First-principles data

TASK run on AlBN2 (space group Pmc2_1), pressure: 4 GPa finished: calculated energy gap = 5.55 eV
mBEEF run on CaSrTe2 (space group P4/mmm) finished: calculated lowest direct band-gap energy E_dir = 2.416 eV
LDA run on Al4GaN2P3 (space group I-4m2) finished: lowest zone-centre optic mode frequency (negative when imaginary) = 87.78 cm⁻¹
HSE06 run on Zn2Y (space group P-62m) finished: E_f = -0.39 eV per atom; vs measured: Zn2Y (Imma): formation enthalpy = -143.8 kJ/mol (powder, 298 K, zinc vapour pressure by dew point)
r2SCAN run on Ir3SrB2 (space group P6/mmm) finished: mean atomic volume = 13.7 Å^3/atom
HISS run on LuTaN2 (space group P63/mmc) finished: mean atomic volume = 11.4 Å^3/atom
r2SCAN run on ReVP2 (space group P-3m1) finished: E_f = -0.57 eV per atom
MVS run on ZrNa2O3 (space group Cmmm) (remark: doubtful) finished: orientationally averaged effective hole mass (harmonic average) = 1.399 m₀
r2SCAN run on Co2LuGe2 (space group Fmmm) finished: N(E) within ~0.4 eV of EF = 0.550 states/eV per atom
PBEsol run on AlZn3Ca (space group I4mm) finished: K0 = 62 GPa
PBEsol run on Zn3Hg2Pb2Te7 (space group R3m) finished: E_f = -0.20 eV per atom
MACE-MPA-0 (machine-learned potential) run on PdPtNi2GeSi (space group P4mm), -2.4% uniaxial strain along [110], other dimensions held finished: total energy per atom referenced to zero strain = 6.687 meV per atom, uniaxial stress σ (positive in tension) = -7.008 GPa
PBEsol run on Sn2LiNaBr6 (space group R3) finished: static dielectric constant ε0 = 23.4
r2SCAN run on CuNiAs (space group F-43m) (remark: doubtful) finished: λep = 0.998, conduction-electron mean free path at 300 K = 2.926 nm
MACE-MPA-0 (machine-learned potential) run on NbZr3Si4 (space group Pm) finished: E_f = -0.85 eV per atom
r2SCAN run on Ir7Ti (space group Fm-3m) finished: room-temperature resistivity = 9.2 uOhm cm
HISS run on Na2CdSnS4 (space group I-4) finished: calculated energy gap = 3.51 eV
SOGGA11 run on Cu2In (space group Fd-3m) finished: E_f = -0.03 eV per atom; vs measured: Cu2In (η, P63/mmc): formation enthalpy = -24 kJ/mol
HSE06 run on NbYN2 (space group R-3m) finished: K0 = 252 GPa
PBEsol run on B2 AlRu (space group Pm-3m), -2.4% strain applied along the [001] axis finished: room-temperature resistivity = 6.4 uOhm cm; vs measured: unstrained AlRu (Pm-3m): resistivity = 14.3 μΩ cm (polycrystal, 300 K, van der Pauw)
r²SCAN+rVV10+SOC run on Pb2Sn3Si3 (space group Amm2) finished: N(E) within ~0.2 eV of EF = 0.100 states/eV per atom
PBEsol+SOC run on Sn2Si3C4Ge (space group I-4m2) (remark: doubtful: it includes the strain energy of another functional's geometry) finished: E_f = 0.43 eV per atom
rVV10 run on Hf2SnS3Te3 (space group P3m1) (remark: without LO-TO splitting) finished: maximum zone-center phonon frequency (no LO-TO splitting) = 285 cm⁻¹
r2SCAN run on SnCu3 (space group P6_3/mmc), (0001)-plane biaxial strain: +2%, cell clamped out of plane finished: N(E) within ~0.2 eV of EF = 0.284 states/eV per atom, total energy per atom referenced to zero strain = 8.417 meV per atom, mean biaxial stress (tension positive) = 4.540 GPa
PBEsol run on SnZn4SSe4 (space group R3m) finished: E_f = -0.44 eV per atom
r2SCAN run on SrHfAu2Ga2 (space group P-6m2) finished: calculated energy gap = 0.00 eV
r²SCAN-L run on Ti3C2N (space group I4/mmm), cell parameters taken from Zr3C2N finished: N(E) within ~0.2 eV of EF = 0.379 states/eV per atom
GLLB-SC run on SnAg2MgTe4 (space group I-4), +2.4% strain applied along the [100] axis finished: calculated lowest direct band-gap energy E_dir = 0.931 eV
HSEsol run on C2HgN2 (space group I-42d), pressure: 2 GPa finished: calculated lowest direct band-gap energy E_dir = 6.048 eV
PBEsol run on Nb2RuAg (space group P4/mmm) finished: K0 = 213 GPa
SCAN run on Cu2NiSc3 (space group P4/mmm) finished: N(E) within ~0.2 eV of EF = 0.662 states/eV per atom
r2SCAN run on PbSc2 (space group P6_3/mmc), cell parameters taken from Sc2Sn finished: mean NN distance = 2.965 Å, average distance from the Pb site to its 11 nearest neighbors = 3.147 Å